| formula | space group | system | theory | remark | result | lab value |
|---|---|---|---|---|---|---|
| NiO | R-3m | Nb substituting for Ni, 1 in 26 | PBEsol | - | cell parameter a 2.937 angstrom; c-axis lattice parameter 7.146 angstrom; average distance from the impurity site to the 6 nearest atoms 2.054 angstrom; ΔV_atom/V_atom 1.797 % | - |
| VK2Br6 (001) surface | C2/m | 11.8 Å thick layer | r²SCAN | - | CBM depth below vacuum 5.5 eV | - |
| Ta2Nb2VN5 | P-6m2 | neutral N interstitial, 40-atom cell, from the pure elements | r2SCAN+D3(BJ)-ATM | - | defect formation enthalpy ΔHf 4.1 eV | - |
| Ga2Al3N5 | I-4m2 | Sn substituting for Al (site 1 of 2), 1 in 15 | LDA | doubtful: it includes the strain energy of another functional's geometry | substitution energy E_sub 5.4 eV | - |
| Zn3Ta2O8 | C2/c | - | PBEsol | - | cell parameter a 8.848 angstrom; unit cell dimension b 8.409 angstrom; c-axis lattice parameter 9.498 angstrom; conventional unit-cell parameter β 116.0 degrees | a = 9.53, b = 8.39, c = 8.9 Å (on the paper's own axes) |
| IrFeTa6 | Pm-3 | - | AM05 | - | DOS near EF (about ±0.4 eV) 0.636 states/eV per atom | - |
| ordered PbS0.75Se0.25 | P2/m | neutral Se-on-S antisite (Se_S) (site 1 of 3), 32-atom host supercell, chemical potentials taken from the elemental phases | SevenNet-l3i5 (machine-learned potential) | doubtful: it includes the strain energy of another functional's geometry | defect formation enthalpy ΔHf 0.1 eV | - |
| Al2BP3 (100) surface | Imm2 | 3.6 Å thick layer | LDA | doubtful: it includes the strain energy of another functional's geometry | γ_surf 0.9 J m-2 | - |
| Zr3NiSi3 | C2/m | - | rMS-RPBEl | doubtful: it includes the strain energy of another functional's geometry | formation energy -0.9 eV atom⁻¹ | - |
| CoScCa3O6 | R-3c | Sn dopant on a Co site (Sn_Co), 1/4 substitution | SCAN+rVV10 | - | cell spin magnetic moment 1 μ_B; largest atomic spin magnetic moment 0.528 μ_B | - |
| Co2Sb3 | R-3c | neutral Sb self-interstitial (Sb_i), 30 atoms/cell | HSE06 | doubtful: the average over energy may be far from the value at the Fermi level itself, and can even change the other way | DOS near EF (about ±0.4 eV) 0.410 states/eV per atom | - |
| Ga2La3Ge4 | - | slab model of the (001) surface, around 8 Å in thickness, indices relative to the ordered structure's axes, outermost Ga exchanged for Zn | GAM | - | workfunction 3.6 eV | - |
| HfSiO4 | I41/amd | Cu substituting for Hf, 1 in 8 | HSE06 | - | computed maximum gap around the Fermi energy 4.580 eV; computed energy gap between occupied and unoccupied states 0.520 eV; cell spin magnetic moment 3 μ_B; largest atomic spin magnetic moment 1.039 μ_B | undoped HfSiO4 (amorphous): band gap = 6.0 eV |
| Nb5Si2P | Fmmm | neutral Nb vacancy (4-fold site), 32-atom cell, from the pure elements | HSE06 | doubtful: it includes the strain energy of another functional's geometry | defect formation enthalpy ΔHf 2.2 eV | - |
| SnCo2Nb | Pmma | neutral Co vacancy (V_Co) (site 1 of 2), 32 atoms/cell | PBEsol | - | DOS near EF (about ±0.4 eV) 0.775 states/eV per atom; spin polarisation in the vicinity of the Fermi level -12.60 %; cell spin magnetic moment 8.691 μ_B; largest atomic spin magnetic moment 0.896 μ_B | - |
| Zn6Au2Pd (001) surface | C2/m | 7.8 Å thick layer | PBEsol | - | DOS near EF (about ±0.2 eV) 0.301 states/eV per atom | - |
| Zn2PdMg4 | - | slab model of the (0001) surface, approximately 7 Å thick, indexed in the unit cell of the ordered structure | PBEsol | - | computed Eg 0.0 eV | - |
| Zr5TaRu8AlGa | P2/m | - | PET-OMat-S (machine-learned potential) | - | transverse wave speed cT in a polycrystalline solid 2.995 km s⁻¹; Debye temperature derived from elastic moduli 392.4 K | - |
| BaThSb2 | R-3m | (11-20) surface, 9.2 Å film | HSE06 | - | ionization potential (IP) 3.9 eV | - |
| HfCrAuSi2 | I-4m2 | - | r²SCAN | - | DOS near EF (about ±0.4 eV) 0.557 states/eV per atom; spin polarisation in the vicinity of the Fermi level -18.77 %; largest atomic spin magnetic moment 3.069 μ_B | - |
| Y2RhSi2 | - | (100) film, about 13 Å thick (on the ordered crystal's own axes) | N12 | - | DOS near EF (about ±0.2 eV) 0.678 states/eV per atom | - |
| AgKF6 (11-20) surface | R-3m | 3.8 Å thick layer | GW (G0W0@r2SCAN) | - | computed minimum direct band gap 6.920 eV | - |
| LiCN (lithium cyanide) | Pnma | Mg dopant on a Li site (Mg_Li), 1/16 substitution | LDA | - | cell spin magnetic moment 0.997 μ_B; largest atomic spin magnetic moment 0.070 μ_B | - |
| Pt3Co (100) surface | I4/mmm | 5.7 Å thick layer | HSE06 | - | magnetic moment 0.8 μ_B/atom | - |
| Y8SiBi3Te4 | R-3m | neutral Y vacancy (V_Y) (next to 2 Bi, 1 Si and 3 Te), 32-atom host supercell, chemical potentials taken from the elemental phases | r²SCAN | - | defect formation enthalpy ΔHf 2.3 eV | - |
| Fe8Zn | I4/mmm | - | PET-OMat-S (machine-learned potential) | - | lowest zone-center optical phonon frequency (negative if imaginary) 101.5 cm⁻¹ | - |
| RbNaIrF6 | P312 | - | HSE06 | - | computed maximum gap around the Fermi energy 2.676 eV; computed energy gap between occupied and unoccupied states 2.145 eV; largest atomic spin magnetic moment 0.641 μ_B | - |
| Fe2P-type FeMnP | - | neutral P vacancy (V_P) (next to 3 Fe and 6 Mn), 27 atoms/cell | HSE06 | - | DOS near EF (about ±0.4 eV) 0.223 states/eV per atom; spin polarisation in the vicinity of the Fermi level 7.82 %; cell spin magnetic moment 44.6 μ_B; largest atomic spin magnetic moment 3.647 μ_B | - |
| V5TaC4 | C2/m | - | OFR2 | doubtful: it includes the strain energy of another functional's geometry | formation energy -0.6 eV atom⁻¹ | - |
| Sc6SiSe5 | C2/m | - | PBEsol | - | formation energy -1.6 eV atom⁻¹ | - |
| Ga2Ba3Si2 | Immm | neutral Ga vacancy (V_Ga), 35 atoms/cell | r²SCAN | - | mean outward displacement of first-shell atoms from the defect site 0.255 angstrom; maximum host-atom displacement 0.258 angstrom | - |
| Ag3AsS4 (silver tetrathioarsenate) | Pmn21 | Re dopant on an As site (Re_As), 1/4 substitution | PBEsol | doubtful: two programs disagree under PBEsol | largest atomic spin magnetic moment 0.722 μ_B | - |